Calculated properties

Ba₂SrTi₃O₉ [Cmmm, #65] / r²SCAN / effective mass of electrons 0.63 m0
Pt2Mo-type MoNi2 [Immm], -1% biaxial strain in the (001) plane / PBEsol / mean atomic volume 11.7 Å³ per atom
Mg₂SnSiN₄ [Pc, #7] / PBE / calculated minimum vertical band gap 2.184 eV
Cd5HgSe6 [Cm], -1.2% uniaxial strain along [100] / PBEsol / E_strain 0.610 meV/atom / uniaxial stress σ (positive in tension) -0.508 GPa
2H-SiGe, ε_biax = -2.4% in the (0001) plane, all other strains zero / PET-OMat-S (machine-learned potential) (remark: without LO-TO splitting) / highest Γ-point phonon frequency 417 1/cm; vs observed: Si0.5Ge0.5 (diamond-type random alloy, Fd-3m): highest zone-centre phonon 490 cm⁻¹ (film, 300 K, Raman scattering)
CoAgAl₂ [P4/mmm, #123], uniaxially strained by -1% along [001] / PBEsol / net spin moment 0.13 μB/atom
Nb2O5 [P2/m], -3% uniaxial strain along [010], other dimensions held / HSE06@PBE / calculated minimum vertical band gap 4.555 eV; vs observed: unstrained Nb2O5 (orthorhombic, Pbam): band gap 3.5 eV
In8N7As [Cm], +2% biaxial strain in the (100) plane / PET-MAD-S 1.6 (machine-learned potential) / E_strain 8.468 meV/atom / direction-averaged in-plane stress σip (positive for tension) 3.879 GPa
CdHgSeTe [P3m1] / PBEsol (remark: doubtful: it includes the strain energy of another functional's geometry) / E_f -0.29 eV/atom
CuPtMn2 [F-43m] / AM05 (remark: not the ground state; doubtful) / electronic density of states near the Fermi level (within about 0.2 eV) 0.594 states/eV per atom / spin polarisation near the Fermi level 27.42 %
MgAl [P4/mmm, #123] / vdW-DF-cx / electronic density of states near the Fermi level (within about 0.2 eV) 0.401 states/eV per atom / ⟨vF⟩ 11.66 10⁵ m/s
Ta₂VMn [P2/m, #10], (001) in-plane biaxial strain of +1% / PBE / mean atomic volume 15.4 Å³ per atom
La₂ScFeO₆ [P6̄m2, #187] / HSE06 (remark: not the ground state) / maximum local spin moment 3.826 Bohr magnetons
CuCdS₂ [P4̄m2, #115], lattice fixed to that of CuZnS₂ / PBE / mean nearest-neighbour distance 2.261 angstrom / avg. NN distance at the Cd site (4 neighbors) 2.432 angstrom
RbNaS [P4/nmm] / PET-MAD-S 1.6 (machine-learned potential) / mean atomic volume 27.6 Å³ per atom; vs observed: volume 27.78 Å³/atom (diffraction)
cubic Laves phase ThMg₂ / AM05 / electronic density of states near the Fermi level (within about 0.2 eV) 0.893 states/eV per atom